Simulation summary

| Crystal | Symmetry | lab value | Method | Result |
|---|---|---|---|---|
| ordered Ga0.75Al0.25Sb | P-43m, No. 215 | - | HSE06+D3 | theoretical minimum direct band gap 1.31 eV; theoretical electronic band gap E_g with SOC included 0.90 eV; theoretical density 5.41 g/cm^3; formation energy with respect to competing phases 4 meV atom⁻¹ |
| ZnBe2Te3 | Cc, No. 9 | - | DFT-HSE06 | theoretical minimum direct band gap 3.15 eV; theoretical electronic band gap E_g with SOC included 2.47 eV |
| Mg2CdSeS2 | Cmc2_1, No. 36 | - | DFT-HSE06 | theoretical minimum direct band gap 3.39 eV; theoretical electronic band gap E_g with SOC included 3.32 eV |
| olivine-type Mg2SiSe4 | - | - | r2SCANh | theoretical minimum direct band gap 3.21 eV; theoretical electronic band gap E_g with SOC included 3.20 eV; theoretical density 3.99 g/cm^3; formation energy with respect to competing phases -19 meV atom⁻¹ |
| Ca2Sb2O7 | Imma, No. 74 | band gap = 3.9 eV (weberite) | DFT-HSE06 | theoretical minimum direct band gap 4.08 eV; theoretical electronic band gap E_g with SOC included 3.79 eV |
| CaGe(BO3)2 | R-3 | - | DFT-HSE06 | theoretical minimum direct band gap 6.90 eV; theoretical electronic band gap E_g with SOC included 6.66 eV |
| MnZr3(P2O7)4 | P1, No. 1 | - | DFT-HSE06 | theoretical minimum direct band gap 3.46 eV |
| Ag2CdSnTe2Se2 | Fmm2, No. 42 | - | DFT-HSE06 | theoretical minimum direct band gap 0.41 eV; theoretical electronic band gap E_g with SOC included 0.32 eV |
| Ga6Si5 | R-3c | - | DFT-HSE06 | theoretical minimum direct band gap 0.81 eV; theoretical electronic band gap E_g with SOC included 0.73 eV |
| ordered Ga0.5Al0.5N | I-42d, No. 122 | - | r2SCAN+rVV10 | theoretical minimum direct band gap 3.43 eV |
| SnV2O7 | Pa-3, No. 205 | - | r2SCAN+rVV10 | theoretical minimum direct band gap 3.17 eV |
| Ca5Pb2VBr16 | Cm, No. 8 | - | HSEsol | theoretical minimum direct band gap 3.63 eV; theoretical density 3.97 g/cm^3; formation energy with respect to competing phases 18 meV atom⁻¹ |
| MgCdTeS | R3m, No. 160 | - | DFT-HSE06 | theoretical minimum direct band gap 1.61 eV; theoretical electronic band gap E_g with SOC included 1.30 eV |
| AsPO4 | Pnma, No. 62 | - | DFT-HSE06 | theoretical minimum direct band gap 6.53 eV |
| Cu2ZnSiTeSe3 | P1, No. 1 | - | DFT-HSE06 | theoretical minimum direct band gap 1.79 eV; theoretical electronic band gap E_g with SOC included 1.67 eV |
| lanarkite-type Pb2MoO5 | - | band gap = 4.25 eV (single crystal, optical absorption edge), density = 7.1 g/cm³ (single crystal) | DFT-HSE06 | theoretical minimum direct band gap 4.27 eV; theoretical electronic band gap E_g with SOC included 3.99 eV; theoretical density 6.77 g/cm^3; formation energy with respect to competing phases -16 meV atom⁻¹ |
| Cd2Sn2As3P | C2, No. 5 | - | DFT-HSE06 | theoretical minimum direct band gap 0.51 eV; theoretical electronic band gap E_g with SOC included 0.44 eV |
| pyrochlore La2Hf2O7 | Fd-3m, No. 227 | - | DFT-HSE06 | theoretical minimum direct band gap 5.98 eV |
| ordered KBr0.2Cl0.8 | R-3m, No. 166 | - | DFT-HSE06 | theoretical minimum direct band gap 5.80 eV |
| CuMg2InS4 | Pmn2_1, No. 31 | - | DFT-HSE06 | theoretical minimum direct band gap 2.44 eV; theoretical electronic band gap E_g with SOC included 2.43 eV |
| wurtzite BP | P6_3mc, No. 186 | BP (F-43m): smallest direct gap = 4.25 eV (film, photo- and electroreflectance); BP (sphalerite, F-43m): density = 2.9 g/cm³ (low-temperature form) | DFT-HSE06 | theoretical minimum direct band gap 3.62 eV; theoretical density 3.00 g/cm^3; formation energy with respect to competing phases 13 meV atom⁻¹ |
| PbSnS2 | Pmc2_1, No. 26 | PbSnS2 (Pnma): optical gap = 1.05 eV | DFT-HSE06 | theoretical minimum direct band gap 1.47 eV; theoretical electronic band gap E_g with SOC included 0.84 eV |
| chalcopyrite AgInS2 | I-42d, No. 122 | band gap = 1.87 eV (chalcopyrite, 300 K), band gap = 1.9 eV (chalcopyrite, direct, at unspecified low temperature, electroreflectance), density = 5 g/cm³ (chalcopyrite, X-ray) | DFT-HSE06 | theoretical minimum direct band gap 1.52 eV; theoretical electronic band gap E_g with SOC included 1.51 eV; theoretical density 4.80 g/cm^3; formation energy with respect to competing phases -63 meV atom⁻¹ |
| Ag2Ga2Se3S | C2, No. 5 | - | DFT-HSE06 | theoretical minimum direct band gap 1.65 eV |
| rosiaite-type CaSb2O6 | - | - | DFT-HSE06 | theoretical minimum direct band gap 5.24 eV; theoretical density 5.23 g/cm^3; formation energy with respect to competing phases -98 meV atom⁻¹ |
| ZrGe2O6 | P-31m, No. 162 | - | DFT-r2SCAN | theoretical minimum direct band gap 4.31 eV |
| double perovskite Sr2FeWO6 | - | - | DFT-HSE06 | theoretical minimum direct band gap 2.12 eV; theoretical density 6.73 g/cm^3; formation energy with respect to competing phases -27 meV atom⁻¹ |
| AgGaSnTe4 | I-4 | - | DFT-HSE06 | theoretical minimum direct band gap 1.45 eV; theoretical electronic band gap E_g with SOC included 0.95 eV |
| Ag4CdGe2S7 | Cc | - | DFT-HSE06 | theoretical minimum direct band gap 1.92 eV; theoretical electronic band gap E_g with SOC included 1.84 eV |
| Ca2TiWO6 | P2_1/c, No. 14 | - | r2SCANh | theoretical minimum direct band gap 0.79 eV; theoretical density 5.90 g/cm^3; formation energy with respect to competing phases 94 meV atom⁻¹ |
| Ga4SnSb2Se | I-42m | - | DFT-r2SCAN | theoretical minimum direct band gap 0.27 eV; theoretical electronic band gap E_g with SOC included 0.15 eV |
| Lu3AlO6 | R-3, No. 148 | - | DFT-HSE06 | theoretical minimum direct band gap 6.26 eV |